C6H7NS (P-1): theory against experiment

Volume. Calculations give 9.85 Å³/atom with r2SCAN+rVV10. Measurements give 10.56 Å³/atom (293 K, diffraction).